## O vacancy with added H near the interface of amorphous Al2O3 on β-Ga2O3(-201), depth in a-Al2O3 = 1.1 Å, relative to interface 1
HISS results
remark: one site in one model; a lower structure may be missing; the passivant doesn't stay bonded at the defect; a nearby site is lower; a lower state of another sort isn't counted; not checked against measurements
passivation reaction energy (negative if exothermic) exchanging atoms with H2 molecules (Fermi level at mid-gap of β-Ga2O3): -1.22 eV

## IrSi(111) slab (Pnma, No. 62), outer planes as cut: Si/Ir/Si2/Ir at depths of 0.0/0.2/0.3/0.5 Å, axes: 5.6 × 3.3 × 6.3 Å
rev-vdW-DF2 results
remark: not checked against measurements
work function φ: 4.8 eV
experimental value: IrSi (Pnma): work function 5.08 eV (photoemission in UHV)

## near-interface Si dangling bond backed by three O, SiO2 on Si0.75Ge0.25(110) strained to Si, depth in a-SiO2 = 4.3 Å, relative to interface 2
r2SCAN results
remark: one site in one model; the same calculation in HSE06 missed its lab check
+1/0 trap level above the Si0.75Ge0.25 valence band edge: 0.29 eV

## amorphous InGaZnO4 of low density (5.24 g/cm³), Ga atom (bonded to 4 O; 3.22 Å from the defect) at an O vacancy (charge 0; the missing O was bonded to 2 In and 1 Zn; nearest metals In at 1.6 Å, In at 1.7 Å, Zn at 2.2 Å, Ga at 3.2 Å and Zn at 3.3 Å)
r2SCAN results
remark: such values missed their lab check; a learned potential made the glass
quadrupole interaction constant C_Q of the ⁷¹Ga nucleus: 26.0 MHz
η_Q: 0.56

## rock salt GaN with Gd on 4.17% of the cation sites, stress-free, one quasi-random Ga46Gd2N48 cell
r2SCAN results
remark: not checked against measurements
lattice parameter a: 4.262 Å

## hydroxylated α-cristobalite SiO2(101) (single silanols, 4.9 OH/nm²), C atom (in C7H20HfN3; bonded to 2 H, N and C; one of 2 alike) of the adsorbed product of the step O-Hf(NEtMe)3* + MeNH2 → O-Hf(NHMe)(NEtMe)2* + HNEtMe (earlier: Hf(NEtMe)4 binds at O-H and loses NEtMe as HNEtMe), at a coverage of 0.61/nm²
r2SCAN ΔSCF on r2SCAN+rVV10 geometries results
remark: not checked against measurements; the product may have lower forms
C 1s binding energy shift relative to C bonded to 2 H, N and C in gas-phase Hf(NEtMe)4: -0.19 eV
initial-state part of the C 1s shift (relative to C bonded to 2 H, N and C in gaseous Hf(NEtMe)4): 0.42 eV
final-state (screening) part of the C 1s shift (relative to C bonded to 2 H, N and C in gaseous Hf(NEtMe)4): -0.61 eV

## amorphous Al2O3 with 7.2×10¹⁴ OH/cm², reaction O-H* + SiH3Cl → O-SiH3* + HCl, in-plane cell area 1.11 nm²
rev-vdW-DF2//r2SCAN+rVV10 results
remark: r2SCAN+rVV10 missed its lab check on barriers; a higher saddle may lie on the way; includes a surface proton's move; one patch of a glass that a learned potential made; other bonds change too; the saddle may be that of another motion; the slab has a lower form
ΔE‡ (from the adsorbed state): 0.70 eV

## Ir(111) surface with a 1/4 ML (2×2) oxygen overlayer in fcc hollow sites, Al atom (bonded to O and 2 C, and to O of the surface) of intact adsorbed AlMe2(OiPr), at a coverage of 0.98/nm²
PBEsol ΔSCF on r2SCAN+rVV10 geometries results
remark: not checked against measurements; at best metastable, as a reacted form is lower
core-level Al 2p3/2 binding-energy shift (relative to Al bonded to O and 2 C in gaseous AlMe2(OiPr), after adding the adsorbate-free surface's work function): -1.33 eV

## intermediate in the aqueous cleavage of the Si-O bond of Si(OSi(OH)3)(OH)2-OSi(OH)3 (a cluster model of SiO2) by F⁻, 3 further explicit waters, etchant at 1 mol/L, associative path; at this point: adduct
ωB97M-V/SMD//B3LYP-D4 results
Si-O Wiberg bond order (bond to the leaving group): 0.54
IAO partial charge of the central Si: 1.91 e
IAO charge q(O) of the leaving atom: -1.05 e
WBI of the newly formed Si–F bond: 0.48

## the reaction CHC* → CH* + C* on Mo(111)
rev-vdW-DF2 results
remark: not checked against measurements
energy of reaction with all species adsorbed separately: 0.45 eV

## cyclo[CH(O)CHCHCHCHCH]_ad + O_ad → cyclo[CCHCH(O)CHCHCH]_ad + OH_ad on the (0001) surface of Ru
rev-vdW-DF2 results
C-H bond length in the transition state (breaking bond): 1.56 Å
H-O bond length in the transition state (forming bond): 1.18 Å
magnitude of the TS imaginary frequency with the slab atoms held fixed: 1295 cm^-1
net adsorbate charge at the transition state from Bader analysis: -1.56 e
zero-point vibrational energy correction to the forward reaction barrier: -0.17 eV

## [Au(NH3)(OH)] species in an aqueous medium, linear, S = 0
ωB97M-V/SMD//B3LYP-D4 with 12 explicit outer waters results
remark: a structure keeps a stray imaginary mode
net IAO charge on the outer-sphere waters: -0.15 e

## hydrogen-terminated germanium (110) with one Ge-H bond per top-layer atom, etch step (*Ge)(*GeH)2GeH + HF(g) + NH3(g) → (*Ge)(*GeH)2GeF + H2(g) + NH3(g) (HF replacing H, with NH3 as the proton's relay), A_cell = 1.36 nm²
HSE06-D3(BJ)//r2SCAN+rVV10 results
remark: r2SCAN+rVV10 missed its lab check on barriers
intrinsic activation barrier (referenced to the adsorbed reactants): 1.52 eV
transition-state energy relative to the separated reactants: 0.67 eV
reverse activation energy relative to the adsorbed products: 1.23 eV

## *TiF4 + *AlH3 → *AlH3F + *TiF3 on Al-terminated Al3Ti(110)
RPBE//rev-vdW-DF2 results
activation energy E_a (reference: reactants adsorbed separately): 1.01 eV

## a single Mo adatom on W(110) with Cr in a quarter of its top layer
r2SCAN+rVV10 results
remark: this method missed its lab check on metal adatoms; the slab's magnetism may be an artefact; the added element's arrangement is assumed
adatom binding energy relative to the free atom (negative = bound): -5.435 eV

## AuAl2 (Fm-3m, No. 225), N interstitial defect, in equilibrium with NH3 and H2 at 1 bar each, compound phases excluded
PBEsol on rescaled r2SCAN geometries results
remark: not checked against measurements
log₁₀ solubility of N (N/host atomic ratio) at 100 °C: -27.7
log₁₀ solubility of N (N/host atomic ratio) at 400 °C: -14.3
log₁₀ solubility of N (N/host atomic ratio) at 800 °C: -7.9

## beta-Ga2O3 (C2/m, No. 12), Si-N pair (Si_Ga–N_O), global-minimum configuration found for each charge state
DD-r2SCAN results
remark: not checked against measurements
algebraically smallest eigenvalue of P_ij, the elastic dipole tensor, in the 0 charge state (positive if the crystal expands): -6.2 eV
second-largest principal component of the elastic dipole tensor for charge state 0 (positive if the defect expands the lattice): -5.3 eV
maximum eigenvalue of the elastic dipole tensor P_ij for q = 0 (positive = expansive): -1.1 eV

## C (Fd-3m, No. 227), Al interstitial defect, atoms exchanged with reservoirs of the pure elements
rev-vdW-DF2 with HSE06 band edges results
remark: a lower state may be missing; not converged with the cell's size; not checked against measurements
energy of defect formation with the Fermi level at the gap centre: 17.21 eV
favored charge state for the Fermi level at the gap center: -1 e

## InAs, Al dopant on an In site, neutral defects at 1e20 cm⁻³
PBEsol (partly with r2SCAN force constants) + T-matrix and Boltzmann transport results
remark: the same calculation in r2SCAN missed its lab check; the host's gap nearly or wholly closes in this functional
LTC at 300 K with a 20 nm boundary MFP: 2.77 W/(m·K)
LTC at 300 K with a 100 nm boundary MFP: 5.60 W/(m·K)
LTC at 300 K with a 1000 nm boundary MFP: 10.7 W/(m·K)

## CH3C(CH2)NCCHN adsorbed on Al/Co-terminated CoAl(110)
rev-vdW-DF2 results
remark: this method missed its lab check
E_form (ref. CH4(g), NH3(g), H2(g)): 5.09 eV

## Al-doped rutile TiO2 with 2 Al replacing Ti and 1 O vacancy per 16 formula units, lowest arrangement found, (110) film at -1% biaxial strain, space group Fmm2
r2SCAN+rVV10 results
remark: not checked against measurements; the rutile cell can't hold a distortion that may lower it; for one orientation of the dopants
O character of the VBM: 0.98
Ti contribution to the conduction band minimum: 0.94
O contribution to the conduction band minimum: 0.06

## alpha-La3Al11, structure optimized with r2SCAN, axes chosen so that c > b > a
LAK results
a-axis ρ₀λ figure of merit in the constant-mean-free-path approximation: 28.5 ×10⁻¹⁶ Ω m²
product of bulk resistivity and electron mean free path for current along b, with constant mean free path: 25.1 ×10⁻¹⁶ Ω m²
ρλ along the c axis at constant λ: 25.3 ×10⁻¹⁶ Ω m²
ρ_0λ from the directionally averaged conductivity in the constant-mean-free-path approximation: 26.2 ×10⁻¹⁶ Ω m²

## HfZrO4 (Pc), N on O's site, polar orthorhombic phase, Hf and Zr in alternate (001) planes, charge 0, spin 1/2, on the O site with 2 Hf and 1 Zr at a mean 2.11 Å, about C1 symmetry, nucleus: Hf with 6 O at 2.04 to 2.24 Å and 1 N at 2.18 Å, 2.18 Å from the atom with the most spin
HSE06 results
remark: this charge is never the stable one
atomic spin population (Voronoi partitioning): -0.006 electrons
local s-channel spin population (PAW-sphere projection): -0.001 electrons
N_d↑ − N_d↓ in the atom's PAW sphere: -0.008 electrons

## the aqueous equilibrium [Hf(OH)4(H2O)2] + CH4N2O ⇌ [Hf(CH4N2O)(OH)4(H2O)] + H2O, ligand, in any protonation state: urea
ωB97M-V/SMD//B3LYP-D4 with 12 explicit outer waters plus a DLPNO-CCSD(T) correction found without them results
remark: not checked against measurements, and ωB97M-V/SMD's mean absolute error on binding constants is 1.8 log units
decadic logarithm of K_eq at 25 °C: 0.8

## gas-phase ligand exchange Al(CH3)2Cl + Al(CH3)2Cl → Al(CH3)Cl2 + Al(CH3)3
collision-limit rate theory on PBE0-D3(BJ)//ωB97X-D3(BJ) results
remark: not checked against measurements; no saddle was found, and the real rate may be far lower
upper-bound log₁₀[k_∞(100 °C)/(cm³ molec⁻¹ s⁻¹)]: -12.5
upper-bound log₁₀[k_∞(200 °C)/(cm³ molec⁻¹ s⁻¹)]: -11.9
upper-bound log₁₀[k_∞(300 °C)/(cm³ molec⁻¹ s⁻¹)]: -11.5
upper-bound log₁₀[k_∞(400 °C)/(cm³ molec⁻¹ s⁻¹)]: -11.2

## amorphous In-Ga oxide (In:Ga = 1:5), O atom (bonded to 3 Ga; 2.77 Å from the defect) at an O vacancy (charge +2; the missing O was bonded to 3 Ga; nearest metals Ga at 2.0 Å, Ga at 2.1 Å, Ga at 2.5 Å, In at 3.0 Å and Ga at 3.3 Å)
r2SCAN results
remark: such values missed their lab check; a learned potential made the glass
C_Q (e²qQ/h) of ¹⁷O: 5.88 MHz
η_Q: 0.38

## Rh (Fm-3m, No. 225), (111) CTB, ε_⊥ = +3% (tension positive), energies as enthalpies at the resulting constant normal stress
PBEsol on r2SCAN geometries results
remark: not checked against measurements
planar fault energy: 99.6 mJ/m²

## α-GeTe (R3m, No. 160), Mo dopant on a Ge site
HSE06 results
remark: spin-orbit coupling matters here, and is left out; a less sure level; may be too deep; less sure for a partly filled d or f shell; this method missed its lab check
E(0/+1) - E_VBM: 0.54 eV
E_CBM - E(0/+1): 0.19 eV

## anatase TiO2 supercell of 16 formula units containing 3 substitutional Ga (Ti site) and 1 interstitial Ga, lowest-energy configuration found, relaxed to zero stress, space group P1, parent anatase axes with a ≤ b, single domain at 0 K and constant strain
PBEsol results
remark: the same calculation in r2SCAN+rVV10 missed its lab check; the cell is polar, so this may be a frozen ferroelectric's response
dielectric constant along b between fields of ±1 MV/cm: 70.4
ΔP_b at 1 MV/cm (stiffer polarity): 5.20 μC/cm²
stored energy density at 1 MV/cm along the b axis for the stiffer field polarity: 2.63 J/cm³
b-axis polarisation at 1 MV/cm relative to zero field (softer sense): 7.10 μC/cm²
charged energy density for a b-axis field of 1 MV/cm with the dielectrically softer polarity: 3.91 J/cm³

## the gas-phase dissociative ionization e⁻ + O3 → O2⁺ + O + 2 e⁻, parent molecule: ozone
ωB97M-V//ωB97X-D3(BJ) results
remark: spin-contaminated
minimum energy thermochemically required for the reaction at 0 K: 12.93 eV

## Pca2_1 ZrO2 (111) slab in vacuum (8 cation layers), polar axis along c, 4 H2O adsorbed on each surface per 46 Å² cell
r2SCAN+rVV10 results
remark: not checked against measurements
cation sublattice layer spacing L1–L2 (L1 at the positive face of the polarization P): 2.996 Å
cation sublattice layer spacing L2–L3 (L1 at the positive face of the polarization P): 2.986 Å
cation sublattice layer spacing L3–L4 (L1 at the positive face of the polarization P): 2.985 Å
cation sublattice layer spacing L4–L5 (L1 at the positive face of the polarization P): 2.985 Å
cation sublattice layer spacing L5–L6 (L1 at the positive face of the polarization P): 2.985 Å
cation sublattice layer spacing L6–L7 (L1 at the positive face of the polarization P): 2.983 Å

## gaseous SnCl2(OH)2, name: dichlorodihydroxotin
ωB97X-D3(BJ) results
zero point energy (ZPE): 0.790 eV
lowest harmonic wavenumber ν̃_min: 86 cm^-1
maximum harmonic wavenumber ν̃_max: 3886 cm^-1